First-principles data

PBEsol predicts that ordered KLu2Ta0.5Nb0.5O6 in Cm (remark: doubtful) has an electron band mass of 2.57 m_e.
r2SCAN gives TiO in P-62m (+4.5% (0001) biaxial strain, out-of-plane dimension fixed) a nearest-neighbor distance averaged over all atoms of 2.067 angstrom, a minimum distance from Ti to its nearest neighbors of 2.023 angstrom and a d_max from Ti to its first coordination shell of 2.155 angstrom.
rSCAN gives Bi2S3 in R-3c (+0.8% uniaxial strain parallel to [0001]) a volume of 28 Å³ per atom. Measurements on unstrained Bi2S3 (Pnma) find a volume of 24.91 Å³/atom (diffraction).
PBEsol predicts that Ge7S5SeTe in R3m has a B0 of 50 GPa.
r2SCAN predicts that InTi2N in R-3m has a unit cell dimension a of 3.069 angstrom, a unit-cell edge length c of 21.10 angstrom, a density of 6.498 g/cc and a nearest-neighbor distance averaged over all atoms of 2.317 angstrom. As measured, InTi2N (P63/mmc) has a density of 6.54 g/cm³ (theoretical density from lattice parameters).
PET-OMat-S+D3(BJ) (machine-learned potential) predicts that ordered Hf0.75Zr0.25Cl2 in R3m has a B0 of 35 GPa.
LDA gives Mg4SrSO4 in C2/m (remark: doubtful: it includes the strain energy of another functional's geometry) an enthalpy of mixing ΔH_mix from the C2/m end members SrMg4S5 and SrMg4O5 of 98.53 meV atom⁻¹.
PET-OMAD-S (machine-learned potential) gives InB3P3Sb in R3m a volume of 16 Å³ per atom.
r2SCAN predicts that Co3Si in Pm-3m has a D(E) averaged from about 0.4 eV below to about 0.4 eV above EF of 0.873 states/eV per atom, a near-EF spin polarization of -50.33 %, a highest Gamma-point phonon wavenumber of the calculated cell of 351.7 cm-1 and a maximum spin magnetic moment on a single atom of 1.566 μ_B.
rVV10 predicts that rock-salt PbSe in Fm-3m (+1% biaxial strain in the (110) plane) has a calculated electronic band gap of 0.3 eV. Experimentally, unstrained PbSe (Fm-3m) has a band gap of 0.27 eV (powder, diffuse reflectance).
r2SCAN predicts that Pb3Si in Pmma has a volume of 36 Å³ per atom.
PBEsol gives GaIn5P6 in P-4m2 a volume of 24 Å³ per atom.
PBEsol predicts that TiO2(B) in C2/m (remark: without LO-TO splitting) has a highest optical phonon frequency at Γ of 836 cm-1. In the lab, TiO2 (C2/m) shows a highest zone-centre phonon of 857 cm⁻¹ (nanostructure, Raman spectroscopy).
r2SCAN+D3(BJ) gives HfSeTe in P3m1 (at 6 GPa) a volume of 24 Å³ per atom.
r2SCAN gives Mg4CdS5 in I-4m2 an E_form of -1.5 eV/atom.
BLYP predicts that TaCoO3 in R-3 (remark: doubtful) has a hole effective mass (harmonic mean over directions) of 6.456 m_e.
GW (G₀W₀@HSE06) gives CsRb3Br3I in Amm2 a calculated electronic band gap of 6.4 eV.
PBEsol predicts that Cs2SnHgCl6 in R-3 (on the lattice of Cs2SnHgBr6) has a calculated min. direct gap of 1.356 eV.
PET-MAD-S 1.6+D3(BJ) (machine-learned potential) gives BaLuO2Cl in P4mm a volume of 22 Å³ per atom.
evGW0@r2SCAN predicts that MgBaO2 in P4/nmm has a calculated min. direct gap of 4.758 eV.
PET-OMat-S (machine-learned potential) predicts that TiTa2V3C3 in P3m1 has an elastic constant C44 of 55.89 GPa, a polycrystalline Poisson's ratio ν (Hill average) of 0.327, an aggregate compressional wave velocity VP of 5.901 km/s, a transverse acoustic velocity vT in polycrystalline form of 2.990 km/s and a Debye temperature from elastic wave velocities of 432.1 K.
PET-OMAD-S (machine-learned potential) predicts that SnGa2Sr3Si in Imm2 (remark: without LO-TO splitting) has a highest optical phonon frequency at Γ of 277 cm-1.
r2SCAN+SOC gives CuLuSi in P6_3mc (+1% biaxial strain parallel to (0001)) a volume of 17 Å³ per atom. Experiment gives unstrained CuLuSi (P63/mmc) a volume of 17.33 Å³/atom (diffraction).
TM predicts that LaFeNiSi2 in I-4m2 has an E_form of -0.7 eV/atom.
r2SCAN gives Al4CuRh in R-3m a ρ(300 K) of 9 uOhm cm.
optB88-vdW predicts that rhombohedral BaTiO3 in R3m (-1.6% uniaxial strain along [1-100]) has a calculated min. direct gap of 2.591 eV. When unstrained BaTiO3 (P4mm) is measured, the smallest direct gap is 3.05 eV (298 K, optical absorption).
vdW-DF gives Mo2VTiN2 in Imm2 a D(E) averaged from about 0.2 eV below to about 0.2 eV above EF of 0.549 states/eV per atom.
PET-OMAD-S (machine-learned potential) gives ilmenite-type SnMgO3 an elastic constant C44 of 71.04 GPa, a highest Gamma-point phonon wavenumber of the calculated cell of 609.8 cm-1, a polycrystalline Poisson's ratio ν (Hill average) of 0.281, an aggregate compressional wave velocity VP of 6.687 km/s, a transverse acoustic velocity vT in polycrystalline form of 3.693 km/s and a Debye temperature from elastic wave velocities of 545.3 K.
PET-OMat-S (machine-learned potential) gives Ni4YSi in Cmmm a volume of 14 Å³ per atom.
r2SCAN gives RbCsSe in P4/nmm an E_form of -1.2 eV/atom.
r2SCAN predicts that emplectite BiCuS2 has a density of 6.352 g/cc, a nearest-neighbor distance averaged over all atoms of 2.367 angstrom, a unit cell dimension a of 6.222 angstrom, a unit-cell edge length b of 3.912 angstrom, a unit-cell edge length c of 14.46 angstrom and a mean Bi-site bond distance (CN = 3) of 2.639 angstrom. As measured, BiCuS2 (Pnma) has a density of 6.38 g/cm³ (emplectite) and a = 6.141, b = 3.919, c = 14.524 Å (powder X-ray diffraction with Si standard, on the paper's own axes).
LDA predicts that ordered In0.5Ga0.5F3 in R-3 has a volume of 12 Å³ per atom.